Simulation summary

Formula; Space group; System; expt.; Method; V/N [A^3/atom]
monoclinic SnSi2O6; C2; uniaxial [100] strain of +3%; -; rigid-ion Morse (force field); 15.1
trigonal BAlN2; P3m1; -; -; PET-OMat-S (machine-learned potential); 8.3
Ba2ZnSb2; Ibam; +1% biaxial strain in the (001) plane; unstrained Ba2ZnSb2 (Ibam): volume 35.37 Å³/atom (200 K, diffraction); PET-MAD-S 1.6 (machine-learned potential); 36.3
ZnSnSb2; I-42d; at 1 GPa; -; optB88-vdW; 32.0
Fe3Co; Cmmm; +1.6% uniaxial strain along [100]; -; MACE-MPA-0 (machine-learned potential); 11.8
trigonal Zn2SSe; P3m1; at a pressure of 2 GPa; -; Stillinger-Weber (force field); 20.9
trigonal In4SeS3; P-3m1; biaxial ε∥ = -1%, (0001) plane; -; PET-OMAD-S+D3(BJ) (machine-learned potential); 25.0
tetragonal Au2IBr; I41md; -; -; r2SCAN+D3(BJ)-ATM; 31.5
tetragonal NaAlH4; P42/nmc; -; NaAlH4 (I41/a): volume 11.92 Å³/atom (diffraction); AM05; 14.0
rock-salt CsF; Fm-3m; +4.5% biaxial strain in the (001) plane; unstrained CsF (Fm-3m): volume 27.11 Å³/atom (diffraction); PBEsol; 28.2
orthorhombic Hf3ZrN2; Amm2; at a pressure of 15 GPa; -; PET-OMat-S (machine-learned potential); 14.6
tetragonal SrCaTi2O6; I-42m; biaxial ε∥ = -3.6%, (001) plane; -; PBEsol; 10.9
trigonal Fe2Ni; P-3m1; biaxial ε∥ = +0.75%, (10-10) plane; -; PET-OMat-S (machine-learned potential); 11.5
rhombohedral NiCO3; R-3c; in the ferromagnetic phase; NiCO3 (R-3c): volume 8.98 Å³/atom (diffraction); PBE; 9.2
cubic CaAu2In; Fm-3m; -; -; PET-OMAD-S (machine-learned potential); 20.5
hexagonal Ba2Na2CS; P-6m2; -; -; PET-MAD-S 1.6 (machine-learned potential); 25.2